Q: What does DFT-PBEsol give for TiTaAl4 in Amm2?
A: The lattice constant a is 3.970 Å, the lattice constant b is 3.901 Å and the lattice constant c is 12.14 Å.

Q: What does DFT-r2SCAN give for the Cu_{Be} defect in anti-bixbyite beryllium phosphide (1 in 24)?
A: The lattice constant a is 10.20 Å, the mean distance from the doped site to its 4 nearest neighbours is 2.299 Å and the change in volume per atom is 0.245 %.

Q: What does DFT (LDA) give for Zr substituting for Y in YRu3B2 in Cmmm (under -1.6% of biaxial strain in the (10-10) plane, 1 in 6)?
A: The lattice constant a is 5.332 Å, the lattice constant b is 9.508 Å, the lattice constant c is 2.925 Å, the mean distance from the doped site to its 20 nearest neighbours is 3.068 Å and the change in volume per atom is -0.212 %.

Q: What does DFT-PBEsol give for the Li_{Ni} defect in rutile nickel fluoride (1 in 8) (remark: not the ground state)?
A: The lattice constant a is 4.591 Å, the lattice constant c is 3.048 Å, the mean distance from the doped site to its 6 nearest neighbours is 2.003 Å and the change in volume per atom is -2.013 %.

Q: What does DFT-PBEsol give for the Bi_{Ni} defect in MnNiF4 in Cmmm (1 in 4)?
A: The lattice constant a is 6.769 Å, the lattice constant b is 6.898 Å, the lattice constant c is 3.287 Å, the mean distance from the doped site to its 6 nearest neighbours is 2.284 Å and the change in volume per atom is 8.697 %.

Q: What does DFT-PBEsol give for the Fe_{Sc} defect in ScAl2N3 in P6_3mc (1 in 6)?
A: The lattice constant a is 3.212 Å, the lattice constant c is 15.41 Å, the mean distance from the doped site to its 4 nearest neighbours is 1.927 Å and the change in volume per atom is -1.473 %.

Task: estimate the DFT-PBEsol result for the Al_{Zn} defect (site 5 of 6) in Zn6S4SeTe in P3m1 (16.7% Al).
Answer: lattice constant a 3.963 Å, lattice constant c 18.82 Å, mean distance from the doped site to its 4 nearest neighbours 2.369 Å and change in volume per atom 1.442 %

Task: estimate the DFT-PBEsol result for Ru2ZnGe in P4/mmm.
Answer: lattice constant a 2.984 Å and lattice constant c 5.996 Å

Q: What does DFT-r2SCAN give for the W_{Ti} defect in TiNbC2 in R-3m (1 in 7)?
A: The lattice constant a is 3.120 Å, the lattice constant c is 15.26 Å, the mean distance from the doped site to its 6 nearest neighbours is 2.183 Å and the change in volume per atom is -0.024 %.

Q: What does DFT-PBE give for InGa2As3 in P3m1?
A: The lattice constant a is 4.174 Å, the lattice constant c is 10.25 Å, the density is 5.141 g/cm³, the mean distance to the nearest neighbour is 2.522 Å and the shortest distance between two atoms is 2.491 Å.

Task: estimate the DFT-PBE result for the S_{N} defect in lithium cyanamide in I4/mmm (1 in 18).
Answer: lattice constant a 3.764 Å, lattice constant c 8.786 Å, mean distance from the doped site to its nearest neighbour 1.628 Å and change in volume per atom 4.098 %

Q: What does DFT-r2SCAN give for the Ge_{As} defect (site 2 of 3) in Ga4NAs3 in Cm (16.7% Ge)?
A: The lattice constant a is 12.69 Å, the lattice constant b is 3.716 Å, the lattice constant c is 6.714 Å, the mean distance from the doped site to its 4 nearest neighbours is 2.465 Å and the change in volume per atom is -0.088 %.

Task: estimate the rev-vdW-DF2 result for α-germanium selenide in Pnma.
Answer: lattice constant a 11.13 Å, lattice constant b 3.904 Å, lattice constant c 4.350 Å, density 5.328 g/cm³, mean distance to the nearest neighbour 2.576 Å and mean spacing of the layers 5.563 Å
Experiment gives it a = 10.82, c = 4.403 Å (orthorhombic black-phosphorus-like, Pnma setting, X-ray diffraction, on the paper's own axes) and a density of 5.6 g/cm³.

Q: What does DFT-r2SCAN give for HfZr4Ti2N7 in Cm?
A: The lattice constant a is 13.85 Å, the lattice constant b is 3.174 Å, the lattice constant c is 7.785 Å and the β of the conventional cell is 112.2 °.

Q: What does r2SCAN+D3(BJ) give for the As_{Se} defect in Sb4SeTe5 in P2/m (1 in 4)?
A: The lattice constant a is 7.334 Å, the lattice constant b is 4.211 Å, the lattice constant c is 10.48 Å, the mean distance from the doped site to its 6 nearest neighbours is 2.946 Å and the change in volume per atom is -1.588 %.

Q: What does DFT-PBEsol give for zirconium titanate in Cm?
A: The lattice constant a is 12.66 Å, the lattice constant b is 3.894 Å, the lattice constant c is 9.007 Å and the β of the conventional cell is 134.5 °.